Calculated properties

formula  space group  system  functional  remark  result  experiment
monoclinic CdSO3  P2_1/c  -  hybrid DFT (HSE06)  -  theoretical minimum vertical gap between the valence and conduction bands 5.24 eV  -
cubic LiAg3  Pm-3m  -  DFT (r2SCAN)  -  shear modulus G 25 GPa; Young's modulus E 67 GPa  -
cubic Ca3Rh4Ge4  I-43m  -  DFT (r2SCAN)  -  E_form -0.8 eV atom⁻¹  -
rhombohedral Bi2InSe4  R-3m  -  r2SCAN+rVV10  -  ρ_calc 7.27 g/cm^3; formation energy with respect to competing phases 65 meV atom⁻¹; cohesive energy (E_coh) 3.09 eV atom⁻¹; electronic DOS g(E_F) 0.85 per eV per atom  -
barium tetragermanate-type BaSi4O9  P321  barium interstitial (Ba_i)  r2SCAN, against HSE06's band edges  -  donor ionization energy 0.48 eV; ionization energy of the deepest defect level, measured from the nearer band edge 1.71 eV  -
trigonal NiAl2Se4  P-3m1  -  r2SCAN+rVV10  -  mean atomic volume 23 Å^3/atom  -
Sc3Zr2C2N2  R-3m  (0001) surface  DFT (r2SCAN)  -  WF 4.7 eV  -
CaZn7O8  P3m1  -  hybrid DFT (HSE06)  -  theoretical bandgap 2.8 eV  -
monoclinic Ag2CdSnTe3S  Cm  (001) slab  r2SCAN+rVV10  may be polar  surface energy per unit area 0.7 J/m²  -
triclinic Sc4Ti3O12  P-1  gap: HSE06, wavelength: 589, thickness: 500  r2SCAN with independent particles and HSE06's gap, at 589 nm  -  refractive index n at 589 nm (below the direct band gap) 2.25; birefringence at 589 nm (if below the direct band gap) 0.081  -
3R-NbSe2  R3m  no spin  r2SCAN+rVV10  -  mean atomic volume 22 Å^3/atom  NbSe2 (R3m): volume 21.62 Å³/atom (diffraction)
Na2NbI6  R-3  (10-17) surface  r2SCAN+rVV10  -  surface energy per unit area 0.2 J/m²  -